{"compound": "Hf₂ZrGe₂", "space_group": "P4/mbm, #127", "method": "PET-OMat-S (machine-learned potential)", "shear modulus (Hill average) [GPa]": 79.04, "Young's modulus (Hill average) [GPa]": 196.0, "elastic constant C11 [GPa]": 247.5, "elastic constant C12 [GPa]": 56.19, "elastic constant C13 [GPa]": 82.71, "elastic constant C33 [GPa]": 193.8}
{"compound": "NaTbTe₂", "space_group": "R3̄m, #166", "method": "PBEsol", "volume [Å³ per atom]": 31}
{"compound": "SrPdCu₄", "space_group": "P6̄m2, #187", "system": "(0001) plane strained biaxially by +0.75%", "method": "N12", "volume [Å³ per atom]": 16}
{"compound": "MgCd3", "space_group": "Pmmn", "method": "PBEsol", "remark": "doubtful", "refractive index at 589 nm": 1.356}
{"compound": "MgZn₅Te₆", "space_group": "P3m1, #156", "method": "PBEsol", "mean electron mass [electron masses]": 0.09}
{"compound": "CdBe₄S₂Se₃", "space_group": "I4̄m2, #119", "method": "r2SCAN", "bulk modulus [GPa]": 79}
{"compound": "Hf₃VCo₄", "space_group": "P4/mmm, #123", "system": "(001) plane strained biaxially by -1%", "method": "r2SCAN", "computed band gap [eV]": 0.0}
{"compound": "Ta₂Ni₃", "space_group": "P4/nmm, #129", "system": "(001) plane strained biaxially by -0.5%", "method": "PBEsol", "volume [Å³ per atom]": 13}
{"compound": "Cd₃SeTe₂", "space_group": "P3̄m1, #164", "method": "r2SCAN", "energy of formation [eV per atom]": -0.5}
{"compound": "ordered Mg₀.₅Hg₀.₅GeAs₂", "space_group": "I4̄, #82", "method": "HSE06", "computed band gap [eV]": 0.7}
{"compound": "Cr3MnSe8", "space_group": "R-3m", "method": "r2SCAN+rVV10", "density of states within about 0.4 eV of the Fermi level [states/eV per atom]": 0.440, "spin polarisation near the Fermi level [%]": 52.07, "largest spin moment on one atom [μB]": 3.329}
{"compound": "NbCrN", "space_group": "P4/nmm, #129", "system": "(100) plane strained biaxially by +1.6%, remaining dimensions unchanged", "method": "r2SCAN", "density of states within about 0.2 eV of the Fermi level [states/eV per atom]": 0.375, "energy relative to the unstrained cell [meV/atom]": 11.35, "mean in-plane stress, positive in tension [GPa]": 10.06}
{"compound": "C4Cl4S3", "space_group": "P-1", "system": "at 3 GPa", "method": "r2SCAN+D3(BJ)", "lattice constant a [Å]": 7.072, "lattice constant b [Å]": 7.493, "lattice constant c [Å]": 8.401, "density [g/cm³]": 2.434, "mean distance to the nearest neighbour [Å]": 1.651, "shortest distance from Cl to its first shell of neighbours [Å]": 1.685}
{"compound": "PbB₂Se₄", "space_group": "I422, #97", "method": "MACE-MPA-0 (machine-learned potential)", "bulk modulus [GPa]": 41}
{"compound": "LiZrRhSn", "space_group": "F4̄3m, #216", "method": "HSE06", "remark": "without LO-TO splitting", "top optical phonon [cm⁻¹]": 396}
{"compound": "Ti2TaIr", "space_group": "Ama2", "method": "LDA", "remark": "doubtful: it includes the strain energy of another functional's geometry", "energy of formation [eV per atom]": -0.6}
{"compound": "ordered Si₁.₅Ge₀.₅C", "space_group": "Cmc2₁, #36", "system": "ε = +1% along [100], all other strain components zero", "method": "HSE06", "mean distance to the nearest neighbour [Å]": 1.990, "shortest distance from C to its first shell of neighbours [Å]": 1.918, "longest distance from C to its first shell of neighbours [Å]": 1.947}
{"compound": "Au₂CdSiS₂Se₂", "space_group": "C2, #5", "method": "PBEsol", "remark": "doubtful", "mean electronic relative permittivity": 9.435, "long-wavelength refractive index (mean over directions)": 3.072}
{"compound": "triclinic CuWO₄", "system": "pressurized to 1.5 GPa", "method": "PET-OMat-S (machine-learned potential)", "volume [Å³ per atom]": 12, "observed": "CuWO4 (P-1) at ambient pressure: volume = 11.10 Å³/atom (diffraction)"}
{"compound": "Gd₂Pd₆In", "space_group": "P3̄m1, #164", "system": "ε_[0001] = +0.75%, uniaxial", "method": "PBEsol", "computed band gap [eV]": 0.0}
{"compound": "hexagonal VSi₂", "method": "TPSS", "density of states within about 0.2 eV of the Fermi level [states/eV per atom]": 0.573}
{"compound": "HfTi₂GeO₈", "space_group": "Cmmm, #65", "method": "HSE06", "computed smallest direct gap [eV]": 3.454}
{"compound": "Hg₅ZnS₄Te₂", "space_group": "P3m1, #156", "system": "in the Cd₅ZnS₄Te₂ lattice", "method": "PET-MAD-S 1.6+D3(BJ) (machine-learned potential)", "shear modulus (Hill average) [GPa]": 12.62, "Young's modulus (Hill average) [GPa]": 35.30, "elastic constant C11 [GPa]": 71.99, "elastic constant C12 [GPa]": 48.61, "elastic constant C13 [GPa]": 45.76, "elastic constant C33 [GPa]": 100.2}
{"compound": "Ag₂HgGeTe₄", "space_group": "Pmn2₁, #31", "method": "MACE-MPA-0 (machine-learned potential)", "energy of formation [eV per atom]": -0.1}
{"compound": "C₄H₅N₃O₂", "space_group": "P1, #1", "system": "pressurized to 1 GPa", "method": "r2SCAN+D3(BJ)", "lattice constant a [Å]": 3.815, "lattice constant b [Å]": 5.561, "lattice constant c [Å]": 5.982, "density [g/cm³]": 1.720, "mean distance to the nearest neighbour [Å]": 1.170, "shortest distance from N to its first shell of neighbours [Å]": 1.231, "observed": "C4H5N3O2 (P1): a = 3.898, b = 5.723, c = 6.267 Å (single crystal, 104.8 K, single-crystal X-ray diffraction, on the paper's own axes)"}
{"compound": "PbGe9", "space_group": "I-4m2", "method": "MACE-MPA-0 (machine-learned potential)", "volume [Å³ per atom]": 25}
{"compound": "WCo2Ni", "space_group": "P4/mmm", "system": "+2.4% uniaxial strain along [001]", "method": "SevenNet-0 (machine-learned potential)", "volume [Å³ per atom]": 12}
{"compound": "Zr₂TiMg₃", "space_group": "P4/mmm, #123", "method": "WC", "computed band gap [eV]": 0.0}
{"compound": "defect chalcopyrite CdAl₂Se₄", "system": "(001) plane strained biaxially by +0.8%", "method": "r2SCAN", "strain normal to the (001) plane [%]": -0.956}
{"compound": "fcc Ru", "method": "PBEsol", "density of states within about 0.2 eV of the Fermi level [states/eV per atom]": 1.049, "mean Fermi velocity [10⁵ m/s]": 6.931}
{"compound": "ordered Ir₂Te₁.₂₅S₁.₇₅", "space_group": "P1, #1", "system": "(001) plane strained biaxially by -2.4%", "method": "r2SCAN", "median energy of the optical transitions [eV]": 2.478, "energy relative to the unstrained cell [meV/atom]": 23.15, "mean in-plane stress, positive in tension [GPa]": -8.390}
{"compound": "VCoGe", "space_group": "Pnma, #62", "method": "r2SCAN", "density of states within about 0.4 eV of the Fermi level [states/eV per atom]": 0.777}